Computed values

At the MS2 level, Zn₃Pd₂Sr (P6/mmm) shows a volume of 17.9 Å³ per atom. In the lab, Sr2TiO4 (I4/mmm) shows a volume of 13.58 Å³/atom (diffraction). At the r2SCAN+rVV10 level, layered perovskite distrontium titanate shows a volume of 13.5 Å³ per atom. At the r2SCAN meta-GGA level, ZrHf₂N₂ (R3̄m) shows a volume of 14.1 Å³ per atom. At the HSE06 hybrid DFT level, U₃LiO₈ (Amm2) shows a volume of 14.1 Å³ per atom. At the HSE06+D3 level, Al₂MgTe₂S₂ (R3̄m) shows a volume of 24.7 Å³ per atom. According to r2SCAN meta-GGA, Nb₁₆ScBi₁₅O₆₄ (P1) has a volume of 13.6 Å³ per atom. At the r2SCAN meta-GGA level, Pt₂NbMg (P4/mmm) shows a volume of 15.8 Å³ per atom. At the r2SCAN+rVV10 level, Sc6As5Te (C2/m) shows a volume of 21.1 Å³ per atom. At the r2SCAN meta-GGA level, ZnNb₄C₂ (P6₃/mmc) shows a volume of 14.4 Å³ per atom. According to HSE06 hybrid DFT, ZrCaGeO₅ (P1̄) has a volume of 13.3 Å³ per atom. According to r2SCAN+rVV10, CaB₂N₂H₁₀ (calcium amidoborane) (C2) has a volume of 8.0 Å³ per atom. According to r2SCAN meta-GGA, AlGa₃Ti₅ (P6₃/mcm) has a volume of 15.9 Å³ per atom. At the r2SCAN+rVV10 level, Cu2GeSe2S (Imm2) shows a volume of 20.2 Å³ per atom. According to r2SCAN+U, Ti₂PbSrO₆ (Amm2) has a volume of 12.4 Å³ per atom. At the r2SCANh level, Cu16Zn8Sn7RuS32 (Cm) shows a volume of 19.6 Å³ per atom. According to r2SCAN+U+rVV10, LiCrGeO4 (Imma) has a volume of 9.8 Å³ per atom. According to r2SCAN+rVV10, TcSr₂O₄ (I4/mmm) has a volume of 13.8 Å³ per atom. According to r2SCAN meta-GGA, Co6NS8 (Cm) (no spin) has a volume of 13.9 Å³ per atom. According to HSEsol, In₄Zn₇Ag₄AsTe₁₆ (I4̄) has a volume of 30.8 Å³ per atom. At the r2SCAN+rVV10 level, YGd₃O₆ (Ia3̄) shows a volume of 15.4 Å³ per atom. According to r2SCAN meta-GGA, Pt2In3 (P-3m1) has a volume of 20.1 Å³ per atom. According to r2SCAN meta-GGA, Ga₃₅MnN₃₆ (Cm) has a volume of 11.4 Å³ per atom. At the r2SCAN+U+rVV10 level, VBa₂O₄ (P2₁/c) shows a volume of 17.0 Å³ per atom. According to HSEsol, KAg15Al16Te8Se24 (P1) has a volume of 25.6 Å³ per atom.